C1 Se1 Ti1 V1 (space group P-3m1) | GGA-PBE | heat of formation: -0.81 eV/atom
ThOSe (thorium oxyselenide) (space group P4/nmm) | r2SCAN+rVV10 | volume per atom: 19.0 Å³/atom [measured: volume 19.10 Å³/atom (diffraction)]